orthorhombic MnNiGe (Pnma) was studied in DFT-r2SCAN, where its largest atomic moment equals 3.53 μB, its magnetisation equals 0.98 T and its size of the spin polarisation at Fermi level equals 3 %.

BaRu2O5F2 (C2) was studied in r²SCAN+rVV10, where its largest atomic moment equals 0.35 μB, its magnetisation equals 0.00 T and its lead of parallel spins over the best other order equals -27 meV per magnetic atom.

Cl6K3Mo (P21/c, no. 14) was studied in DFT-PBE, where its largest atomic moment equals 2.02 μB, its magnetisation equals 0.00 T and its lead of parallel spins over the best other order equals -1 meV per magnetic atom.

Within DFT-r2SCAN, Ca3HgN (Cmcm, no. 63) is found to have a largest atomic moment of 0.06 μB, a magnetisation of 0.02 T and a size of the spin polarisation at Fermi level of 13 %.

Within DFT-r2SCAN, CoO6Pb2W (C2/m, no. 12) is found to have a largest atomic moment of 2.58 μB, a magnetisation of 0.00 T and a lead of parallel spins over the best other order of -14 meV per magnetic atom.

Within r²SCAN+U, SrFeO3 (R-3m) is found to have a largest atomic moment of 3.53 μB and a magnetisation of 0.00 T. Experimentally, SrFeO3 (Pm-3m) has a saturation moment per atom of 0.7 μB (in a saturating field, 4 K, pulsed-field magnetization along [111]). Experimentally, SrFeO3 (cubic perovskite, Pm-3m) has an ordered moment of 2.7 μB (for Fe, spiral order, near-stoichiometric oxygen).

Within DFT-HSE06, BiNaO6Tc2 (R32, no. 155) is found to have a largest atomic moment of 1.61 μB, a magnetisation of 0.00 T and a lead of parallel spins over the best other order of -224 meV per magnetic atom.

CsNb2I7 (Fdd2) was studied in r²SCAN+rVV10, where its largest atomic moment equals 0.64 μB, its magnetisation equals 0.00 T and its lead of parallel spins over the best other order equals -4 meV per magnetic atom.

Within DFT-r2SCAN, ordered Fe3Ge0.5Si0.5 (P4/mmm, no. 123) is found to have a largest atomic moment of 2.71 μB, a magnetisation of 1.78 T, a size of the spin polarisation at Fermi level of 36 % and a lead of parallel spins over the best other order of 49 meV per magnetic atom.

Within DFT-r2SCAN, CoN2Re7 (C2/m, no. 12) (remark: the magnetic order is undecided) is found to have a largest atomic moment of 1.84 μB, a magnetisation of 0.00 T, a size of the spin polarisation at Fermi level of 0.0 % and a lead of parallel spins over the best other order of -1 meV per magnetic atom.

Within DFT-r2SCAN, ZrWCo4Ga2 (P4/mmm) is found to have a largest atomic moment of 1.17 μB, a magnetisation of 0.44 T, a size of the spin polarisation at Fermi level of 100 % and a lead of parallel spins over the best other order of 111 meV per magnetic atom.

LaMn2O6Te (P1, no. 1) was studied in DFT-r2SCAN, where its largest atomic moment equals 3.87 μB, its magnetisation equals 0.00 T and its lead of parallel spins over the best other order equals -21 meV per magnetic atom.

OsP (Pnma) was studied in r²SCAN+rVV10, where its largest atomic moment equals 0.21 μB, its magnetisation equals 0.00 T, its size of the spin polarisation at Fermi level equals 0.0 % and its lead of parallel spins over the best other order equals -10.4 meV per magnetic atom.

MnI2 (Pna21) was studied in r²SCAN+U+rVV10, where its largest atomic moment equals 4.50 μB, its magnetisation equals 0.00 T and its lead of parallel spins over the best other order equals -30.7 meV per magnetic atom. Experimentally, MnI2 (hexagonal, P-3m1) has an ordered moment of 4.6 μB (for Mn, neutron diffraction).

Within r²SCAN+U, F8H2Mn5 (Pbcn, no. 60) is found to have a largest atomic moment of 4.22 μB, a magnetisation of 0.00 T and a lead of parallel spins over the best other order of -27 meV per magnetic atom.

CoI4Tl2 (I-42m, no. 121) was studied in DFT-r2SCAN, where its largest atomic moment equals 2.47 μB, its magnetisation equals 0.13 T and its lead of parallel spins over the best other order equals 0.0 meV per magnetic atom.

Within DFT-r2SCAN, AgCd4GdPd4 (P4/m, no. 83) is found to have a largest atomic moment of 7.06 μB, a magnetisation of 0.46 T, a size of the spin polarisation at Fermi level of 2 % and a lead of parallel spins over the best other order of 0.0 meV per magnetic atom.

CsF6FeSn (F-43m, no. 216) was studied in r²SCAN+U, where its largest atomic moment equals 4.08 μB, its magnetisation equals 0.00 T and its lead of parallel spins over the best other order equals -13 meV per magnetic atom.

BaMn2NdO5 (P4/mmm, no. 123) was studied in DFT-r2SCAN (remark: 4f moments left out), where its largest atomic moment equals 3.54 μB, its magnetisation equals 0.00 T, its size of the spin polarisation at Fermi level equals 0.0 % and its lead of parallel spins over the best other order equals -135 meV per magnetic atom.

Within DFT-r2SCAN, Rb8Fe2O7 (P21/c) is found to have a largest atomic moment of 3.57 μB, a magnetisation of 0.00 T and a lead of parallel spins over the best other order of -101 meV per magnetic atom.

Mn3Pt4Ti (Pm-3m, no. 221) was studied in DFT-r2SCAN (remark: the magnetic order is undecided), where its largest atomic moment equals 3.93 μB, its magnetisation equals 0.32 T, its size of the spin polarisation at Fermi level equals 2 % and its lead of parallel spins over the best other order equals -117 meV per magnetic atom.

Within DFT-r2SCAN, FeLiPd2 (Fm-3m, no. 225) is found to have a largest atomic moment of 3.45 μB, a magnetisation of 0.84 T, a size of the spin polarisation at Fermi level of 70 % and a lead of parallel spins over the best other order of 47 meV per magnetic atom.

Within DFT-r2SCAN, AgAsNiO4 (R-3, no. 148) is found to have a largest atomic moment of 1.65 μB, a magnetisation of 0.00 T and a lead of parallel spins over the best other order of -6 meV per magnetic atom.

Co3Fe2NiO8 (C2/m, no. 12) was studied in DFT-r2SCAN, where its largest atomic moment equals 3.52 μB, its magnetisation equals 0.43 T and its lead of parallel spins over the best other order equals -145 meV per magnetic atom.

wüstite (FeO) was studied in DFT-r2SCAN (remark: the magnetic order is undecided), where its largest atomic moment equals 3.52 μB, its magnetisation equals 2.41 T, its size of the spin polarisation at Fermi level equals 100 % and its lead of parallel spins over the best other order equals 2.7 meV per magnetic atom. Experiment gives FeO (Fm-3m) an ordered moment of 4.03 μB (for Fe, for the composition Fe₀.₉₉O, at 8 K, by neutron diffraction, on a powder).

Within r²SCAN+rVV10, FMoO2 (Cmcm, no. 63) is found to have a largest atomic moment of 0.32 μB, a magnetisation of 0.00 T and a lead of parallel spins over the best other order of -100 meV per magnetic atom.

LiNi3NbO6 (C2) was studied in r²SCAN+U, where its largest atomic moment equals 1.68 μB, its magnetisation equals 0.00 T and its lead of parallel spins over the best other order equals -4 meV per magnetic atom.

Within r²SCAN+rVV10, FeRbS2 (C2, no. 5) is found to have a largest atomic moment of 3.45 μB, a magnetisation of 0.00 T and a lead of parallel spins over the best other order of -420 meV per magnetic atom. When FeRbS2 (C2/c) is measured, the ordered moment is 1.8 μB (powder, for Fe, neutron diffraction).

GdLiO8W2 (P2/c, no. 13) was studied in r²SCAN+U (remark: the magnetic order is undecided), where its largest atomic moment equals 6.85 μB, its magnetisation equals 0.00 T and its lead of parallel spins over the best other order equals 0.0 meV per magnetic atom.

Within r²SCAN+U, RbCrICl2 (Pc) is found to have a largest atomic moment of 3.59 μB, a magnetisation of 0.30 T and a lead of parallel spins over the best other order of 2 meV per magnetic atom.

NaEu3GdS5 (Cm) was studied in DFT-PBE, where its largest atomic moment equals 6.74 μB, its magnetisation equals 0.67 T, its size of the spin polarisation at Fermi level equals 85 % and its lead of parallel spins over the best other order equals -7 meV per magnetic atom.

Within DFT-r2SCAN, Cr2F5 (C2/c) is found to have a largest atomic moment of 2.79 μB, a magnetisation of 0.98 T, a size of the spin polarisation at Fermi level of 100 % and a lead of parallel spins over the best other order of 4 meV per magnetic atom. When it is measured, the ordered moment is 3.59 μB (for Cr, the larger of two sites', assigned to Cr²⁺, at 2 K, by neutron diffraction, on a powder).